DFT results

Within HISS+SOC, orthorhombic TaYN₂O(0 1 0) [Pmc2₁, #26] (film thickness 18.4 Å) is found to have a calculated energy band gap of 3.81 eV. When bulk TaYN2O (alloy, Pnma) is measured, the band gap is 2.1 eV (diffuse reflectance).
Within PBEsol+D3(BJ), hexagonal BeLiAs(112̄0) [P6₃mc, #186] (film thickness 9.6 Å) is found to have a VBM depth below vacuum of 3.90 eV.
Within PBEsol+D3, the neutral V_H defect in rhombohedral LaOH [R3̄m, #166] (24-atom simulation cell, with respect to the elemental phases) (remark: doubtful: it includes the strain energy of another functional's geometry) is found to have a defect formation energy of 1.52 eV.
Within SevenNet-0 (machine-learned potential), the neutral V_O defect in cubic MgSr₃O [Pm3̄m, #221] (40-atom simulation cell, with respect to the elemental phases) is found to have a defect formation energy of 5.65 eV.
Within HSE06+D3(BJ), a 2D form of trigonal RhAg₂Br₆ [P3̄1m, #162] (layer count 1) is found to have a calculated energy band gap of 0.00 eV.
Within LDA, orthorhombic Mo₂AgCu₃Te₈ [F222, #22] (remark: doubtful: it includes the strain energy of another functional's geometry) is found to have an E_mix (ref. Cu₂MoTe₄ and Ag₂MoTe₄, both P4̄2m) of 1.447 meV/atom.
A 2D form of monoclinic Ta₂HfSe₆ [C2/m, #12] (number of layers: 2) was studied in HSE06+D3(BJ), where its DOS within ~0.2 eV of EF equals 0.416 states/eV per atom.
Within mBJ, BaSrNiF6 [P3m1] is found to have a maximum local spin moment of 1.846 Bohr magnetons.